Simulation summary

crystal	symmetry	system	theory	result	measured
RhAsTe	No. 198	-	DD-r2SCANH with spin-orbit coupling	DD-r²SCANH direct–fundamental gap difference E$_{g}$,dir − E$_{g}$ 0.38 eV	-
LiSbTe	No. 216	wavelength: 250, thickness: 10	r2SCAN, from the optical spectrum	plasma frequency of the Drude term 9.99 eV	-
MnNa$_{2}$SbCl	No. 129	-	r2SCAN+rVV10	atomic volume 24 Å³/atom	-
V-Pd compound VPd$_{2}$	No. 71	-	DFT (r2SCAN)	localised surface plasmon Q factor (−ε$_{1}$/ε$_{2}$) for 633 nm light 0.00; optical reflectivity at a wavelength of 633 nm 60 %; visible light transmission (VLT) at 10 nm film thickness 12 %; intermediate-to-maximum principal plasma frequency ratio 0.87; average interband ε$_{2}$ from 800 to 2500 nm 47.3; average 700–1350 nm optical absorption per particle volume for a small spherical nanoparticle in water 3.6 μm² per μm³	-
HfGa$_{2}$S$_{4}$Cl$_{2}$	No. 164	-	r2SCAN+rVV10	magnetic moment per atom 0.0 μ_B/atom	-
Ra-Au compound Ra$_{3}$Au$_{2}$	No. 127	-	DFT (r2SCAN)	ω$_{log}$ (r2SCAN) 4.7 meV; electron–phonon coupling constant times mean square phonon energy 6 meV²	-
beryllium tungsten nitride Be$_{4}$WN$_{4}$	No. 194	-	DFT (r2SCAN)	magnetic moment per atom 0.0 μ_B/atom	-
KBr$_{2}$Cl	No. 129	-	DFT (r2SCAN)	formation enthalpy -1.1 eV per atom	-
Pd-Ag compound PdAg$_{2}$	No. 139	-	linear response in r2SCAN	electron-phonon coupling constant λ (r2SCAN) 0.12	-
thallium gold indium sulfide TlAu$_{2}$InS$_{4}$	No. 10	temperature: 300	Boltzmann equation in PET-MAD, on a structure that the potential relaxed and DFT didn't	relative weight of the Wigner coherence term in κ$_{lat}$ at 300 K (BTE with an ML interatomic potential) 3 %; 4ph share of the total scattering rate of heat-carrying phonons at 300 K (phonon BTE with an ML potential) 9 %; MLIP-BTE mean free path Λ$_{50}$ at 50% thermal conductivity accumulation at 300 K 42.3 nm	-
wurtzite-stannite MgCu$_{2}$SiSe$_{4}$	-	-	DFT (r2SCAN)	coherence fraction κ$_{C}$/(κ$_{P}$ + κ$_{C}$) at 300 K from r2SCAN BTE calculations 4 %; ratio of maximum to minimum directional lattice thermal conductivity at 300 K from the Boltzmann transport equation with the r2SCAN functional 1.22; 300 K lattice thermal conductivity (LTC) in the lowest-κ direction from r2SCAN Boltzmann transport calculations 3.08 W/(m K); average relative linewidth ⟨Γ/ω⟩ at 300 K from the r2SCAN phonon Boltzmann equation 2.3 %; lattice contribution to the thermal conductivity at 300 K, maximized over direction (Boltzmann equation, r2SCAN functional) 3.76 W/(m K); mean free path above which phonons carry half of the heat at 300 K (Boltzmann transport, r²SCAN) 130.0 nm	-
Li4P2S6	P-31m	-	HSE06+D3	atomic volume 16 Å³/atom	Li4P2S6 (P321): volume 17.53 Å³/atom (298 K, diffraction)